Crystal	Space group	Case	Theory	Remark	Result	expt.
NdTlS2	R-3m, #166	-	PBEsol	doubtful: the cells may be in different spin or electronic states, so their differences needn't come from the stated change	a-axis length 4.093 Å; c 21.78 Å	a = 4.129, c = 22.22 Å (diffraction)
CaGe2O5	P-1	Lu substituting for Ca, 1 in 4	r2SCAN	-	a-axis length 5.385 Å; length of lattice vector b 5.612 Å; c 6.906 Å; average bond length at the dopant site (8 nearest neighbors) 2.388 Å; per-atom volume change ΔV/V0 0.938 %	-
Cd2HgSe3	I-4m2, #119	As substituting for Se (next to 4 Cd), 1 in 15	r2SCAN	-	a-axis length 4.371 Å; c 18.27 Å; average bond length at the dopant site (4 nearest neighbors) 2.589 Å; per-atom volume change ΔV/V0 -0.243 %	-
FeNi2O4	Fd-3m, #227	-	r2SCAN	-	a-axis length 8.120 Å; mass per unit volume 5.886 g cm⁻³; average nearest-neighbor distance 1.869 Å; average distance d_avg from Fe to the 4 nearest atoms 1.818 Å	-
Nb2GaN	P63/mmc	-	PBEsol	-	a-axis length 3.124 Å; c 13.19 Å; mass per unit volume 8.028 g cm⁻³; average nearest-neighbor distance 2.308 Å; closest atom–atom distance 2.145 Å	-
TaRh	P4/nmm, #129	-	r2SCAN	-	a-axis length 3.260 Å; c 6.031 Å; mass per unit volume 14.71 g cm⁻³; average nearest-neighbor distance 2.615 Å; closest atom–atom distance 2.615 Å	-
La2Zn3AlGe4	P-4m2, #115	-	PBEsol	-	a-axis length 4.500 Å; c 9.705 Å	-
SrPdP	I41md	Cl substituting for P, 1 in 10	r2SCAN	-	a-axis length 4.256 Å; c 14.61 Å; average bond length at the dopant site (3 nearest neighbors) 2.836 Å; per-atom volume change ΔV/V0 1.744 %	-
hexagonal W2N3	-	S substituting for N (3-fold site), 1 in 24	r2SCAN+rVV10	-	a-axis length 2.892 Å; c 15.81 Å; average bond length at the dopant site (3 nearest neighbors) 2.395 Å; per-atom volume change ΔV/V0 3.022 %	-
zinc-blende InSb	F-43m, #216	-	r2SCAN	-	a-axis length 6.560 Å	a = 6.45 Å
VMo5Ge2	P-4m2, #115	-	r2SCAN	-	a-axis length 4.924 Å; c 4.852 Å	-
CdAt2	Fdd2, #43	-	PBEsol	-	a-axis length 9.086 Å; length of lattice vector b 9.102 Å; c 12.46 Å; mass per unit volume 6.861 g cm⁻³; average nearest-neighbor distance 2.879 Å; average distance d_avg from At to the 2 nearest atoms 2.880 Å	-
CuGaSnSe4	I-4	-	r2SCAN	-	a-axis length 5.611 Å; c 11.19 Å	-
InAl5P4Sb2	P1	-	r2SCAN	-	a-axis length 4.066 Å; length of lattice vector b 8.175 Å; c 9.121 Å	-
CuAl2O4	Fd-3m	Fe substituting for Cu, 1 in 4	PBEsol	-	a-axis length 8.093 Å; average bond length at the dopant site (4 nearest neighbors) 1.900 Å; per-atom volume change ΔV/V0 0.527 %	-
MgLa6Sn	P4/mmm, #123	-	PBEsol	-	a-axis length 5.003 Å; c 9.881 Å; mass per unit volume 6.556 g cm⁻³; average nearest-neighbor distance 3.491 Å; average distance d_avg from La to the 12 nearest atoms 3.523 Å	-
Hf4TiC2N3	Immm, #71	-	r2SCAN	-	a-axis length 3.203 Å; length of lattice vector b 4.530 Å; c 15.98 Å	-
SrRhAs	P63/mmc, #194	Y substituting for Sr, 1 in 8	r2SCAN	-	a-axis length 4.182 Å; c 8.969 Å; average bond length at the dopant site (12 nearest neighbors) 3.225 Å; per-atom volume change ΔV/V0 -2.028 %	-
CaPt3B	P4mm, #99	S substituting for B, 1 in 8	r2SCAN	-	a-axis length 3.991 Å; c 5.015 Å; average bond length at the dopant site (5 nearest neighbors) 2.295 Å; per-atom volume change ΔV/V0 1.735 %	-
LaAu4Ga3	P4/mmm, #123	Pb substituting for Ga (5-fold site), 1 in 12	r2SCAN	-	a-axis length 4.526 Å; c 8.028 Å; average bond length at the dopant site (5 nearest neighbors) 2.837 Å; per-atom volume change ΔV/V0 2.091 %	-
LiPb11Cd4Te16	Cm, #8	-	PBEsol	-	a-axis length 8.905 Å; length of lattice vector b 17.89 Å; c 13.32 Å	-
Ge4RuP4	P1, #1	-	HSE06	-	a-axis length 5.064 Å; length of lattice vector b 5.758 Å; c 6.320 Å; mass per unit volume 5.297 g cm⁻³; average nearest-neighbor distance 2.335 Å; average distance d_avg from Ge to the 4 nearest atoms 2.377 Å	-
Pb2SnMgS4	P-1, #2	-	HSE06	-	a-axis length 4.048 Å; length of lattice vector b 7.095 Å; c 7.064 Å; mass per unit volume 5.959 g cm⁻³; average nearest-neighbor distance 2.733 Å; average distance d_avg from S to the 6 nearest atoms 2.886 Å	-
GeSb2Te4	R3m, #160	Si substituting for Te (next to 6 Sb), 1 in 28	r2SCAN+rVV10	-	a-axis length 4.201 Å; c 42.46 Å; average bond length at the dopant site (6 nearest neighbors) 2.856 Å; per-atom volume change ΔV/V0 -2.155 %	-
Cd5Hg2Te7	Cm, #8	-	r2SCAN	-	a-axis length 8.040 Å; length of lattice vector b 4.642 Å; c 26.63 Å	-
Hf3TiBi2P2	P3m1, #156	-	r2SCAN	-	a-axis length 3.798 Å; c 13.23 Å	-
NaAgMnTe2	P3m1, #156	S substituting for Te (next to 1 Ag and 3 Mn), 1 in 12	r2SCAN	not the ground state	a-axis length 4.527 Å; c 7.662 Å; average bond length at the dopant site (4 nearest neighbors) 2.599 Å; per-atom volume change ΔV/V0 -2.119 %	-
shandite-type Ni3In2Se2	-	Al substituting for Ni, 1 in 12	r2SCAN	-	a-axis length 5.455 Å; c 14.31 Å; average bond length at the dopant site (2 nearest neighbors) 2.410 Å; per-atom volume change ΔV/V0 1.941 %	-
Ti6GeSi2	P31m, #157	Hf substituting for Ti (11-fold site), 1 in 18	r2SCAN	-	a-axis length 6.912 Å; c 3.483 Å; average bond length at the dopant site (11 nearest neighbors) 2.894 Å; per-atom volume change ΔV/V0 1.078 %	-
PdAu4Ag4	I4/mmm, #139	-	r2SCAN	-	a-axis length 8.706 Å; c 4.048 Å; mass per unit volume 14.35 g cm⁻³; average nearest-neighbor distance 2.874 Å; closest atom–atom distance 2.871 Å	-
2H-ScCuO2	P63/mmc, #194	Mn substituting for Sc, 1 in 8	r2SCAN	-	a-axis length 3.201 Å; c 11.40 Å; average bond length at the dopant site (6 nearest neighbors) 2.071 Å; per-atom volume change ΔV/V0 -1.376 %	-
NiHfP2	P4/nmm, #129	Al substituting for Ni, 1 in 8	r2SCAN	-	a-axis length 3.568 Å; c 8.977 Å; average bond length at the dopant site (8 nearest neighbors) 2.412 Å; per-atom volume change ΔV/V0 1.039 %	-